First-principles data

Within LDA, SSe$_2$Sn$_4$Te (#6) (lattice parameters set to Ge$_4$SSe$_2$Te values) is found to have a calculated electronic band gap of 0.00 eV.
Within HSE06, ε-CoSi (at a pressure of 6 GPa) is found to have a calculated electronic band gap of 0.00 eV.
Within HSE03, ordered Sn$_{0.125}$Si$_{0.375}$Ge$_{0.5}$ (#121) is found to have a calculated electronic band gap of 0.85 eV.
Within SCAN, ordered Nb$_{0.5}$Ta$_{0.5}$Si (#25) is found to have a calculated electronic band gap of 0.00 eV.
Within HSE06@PBE, Ba2HgB2O6 (R-3m) (at 4 GPa) is found to have a calculated electronic band gap of 3.39 eV.
Cs$_2$F$_6$Si (#225) was studied in HSE06@PBE, where its calculated electronic band gap equals 9.49 eV.
Within r²SCAN, BIn$_2$OTi$_4$ (#164) is found to have a calculated electronic band gap of 0.00 eV.
Within SCAN, ordered In$_{0.5}$Al$_{0.5}$Sb (#115) (+1.5% (001) biaxial strain) is found to have a calculated electronic band gap of 0.67 eV.
C$_2$GaNb (#186) was studied in WC, where its calculated electronic band gap equals 0.18 eV.
GeN$_4$Si$_2$ (#9) (uniaxial strain ∥ [100]: +1.6%, transverse dimensions constant) was studied in HSE06@PBE, where its calculated electronic band gap equals 4.57 eV.
ordered Hf$_{0.5}$Zr$_{0.5}$O$_2$ (#11) (+1.6% (001) biaxial strain) was studied in PBEsol, where its calculated electronic band gap equals 4.18 eV.
Within PBEsol, GeO$_8$TiZr$_2$ (#12) (lattice parameters set to HfZr$_2$TiO$_8$ values) is found to have a calculated electronic band gap of 1.28 eV.
Within HSE06@PBE, KSbSe2 (P2/c) (remark: doubtful: this method may have relaxed the cell to another structure than the given one) is found to have a calculated electronic band gap of 1.80 eV.
In experiments on GaP (wurtzite, P63mc), the band gap is 2.13 eV (nanostructure, 4 K). Within GW (G₀W₀@PBE), wurtzite GaP is found to have a calculated electronic band gap of 1.86 eV.
Within LAK, ordered Ga$_{0.5}$Al$_{0.5}$As (#156) is found to have a calculated electronic band gap of 1.73 eV.
Within PBEsol, BaFe2TiO6 (R3) is found to have a calculated electronic band gap of 0.68 eV.